Computed values

Crystal  Space group  System  Theory  Remark  Result  experiment
BaCaAg2Te2F2  P4mm  -  mTASK  -  directionally averaged hole effective mass (harmonic mean) 0.615 m_0  -
TaSn2PtTe8  P3m1  -  r²SCAN+rVV10  doubtful: it includes the strain energy of another functional's geometry  formation enthalpy -0.23 eV per atom  -
CuOF  C2/m  -  RPA@r²SCAN  -  formation enthalpy -0.80 eV per atom  -
CuInSi2O6  R3  +1% biaxial strain in the (0001) plane  M06-SX  -  calculated direct gap Eg,dir 3.145 eV  -
CsRbHg2SbP  P-3m1  -  PET-OMat-S (machine-learned potential)  -  bulk elastic modulus 22 GPa  -
Cr4Cd2CAs  P-3m1  -  DFT (PBEsol)  not the ground state; doubtful  mean atomic volume 13.2 Å3/atom  -
Nb3Co2NiSi3  P3m1  -  LAK  doubtful: it includes the strain energy of another functional's geometry  formation enthalpy -0.10 eV per atom  -
PbSi5Ge6  C222  -  LAK  doubtful: it includes the strain energy of another functional's geometry  formation enthalpy 0.13 eV per atom  -
Sc2IrCo  P4/mmm  -  PET-OMat-S (machine-learned potential)  without LO-TO splitting  maximum zone-center phonon frequency (no LO-TO splitting) 278 cm-1  -
Ba2Mg2AgAu3Zn2  C2  -  DFT (r2SCAN)  -  mean density of states in a window of roughly ±0.2 eV centred on EF 0.423 states/eV per atom  -
Ga3Al2P4Sb  R3m  -  PET-MAD-S 1.6 (machine-learned potential)  -  mean atomic volume 21.9 Å3/atom  -
WNb2S4Se2  P3m1  ε_biax = +4.5% in the (0001) plane, all other strains zero  rev-vdW-DF2  -  calculated E_gap 0.00 eV  -
Ba2Se3  P-1  -  DFT (LDA)  -  elastic Debye temperature θD 156.6 K  -
In5PAs4  Imm2  (100) biaxial strain, ε = +2.25%  PBEsol0  doubtful: the k-mesh, or the interpolation on it, may be too coarse  calculated direct gap Eg,dir 0.710 eV  -
CuPbS3  P21/m  -  r²SCAN+rVV10  doubtful: the cell's symmetry or starting geometry may have kept it from a lower structure  average of the 4 shortest interatomic distances from the Pb site 2.825 Å  -
SiC  P3m1  -  r²SCAN+rVV10  -  mean atomic volume 10.6 Å3/atom  SiC (R3m): volume = 10.35 Å³/atom (diffraction)
Cd3BeTe4  R3m  -  DFT (PBEsol)  -  average electron effective mass 0.09 m_0  -
2H-BaNiO3  P63/mmc  -  vdW-DF3-opt2  -  mean atomic volume 13.2 Å3/atom  volume = 13.20 Å³/atom (diffraction)
IrCo2AgAl4  C2/m  ordered, space group R-3m  HISS  -  mean density of states in a window of roughly ±0.4 eV centred on EF 0.326 states/eV per atom  -
TlTaF6  R-3  -  hybrid DFT (HSE06)  doubtful: it relaxed to a cell whose proportions differ from the given one's by over 8%  average electron effective mass 2.75 m_0  -
SnPtS4  P2/m  -  rVV10  -  formation enthalpy -0.51 eV per atom  -
MgZnMo2P4  P-3m1  -  DFT (r2SCAN)  -  formation enthalpy -0.47 eV per atom  -
RuZr2N  Immm  -  DFT (r2SCAN)  -  mean density of states in a window of roughly ±0.2 eV centred on EF 0.908 states/eV per atom; mean magnitude of the group velocity on the Fermi surface 2.649 10⁵ m/s  -
ScCrW4  Cm  at 1.5 GPa  DFT (PBEsol)  -  mean density of states in a window of roughly ±0.2 eV centred on EF 0.709 states/eV per atom  -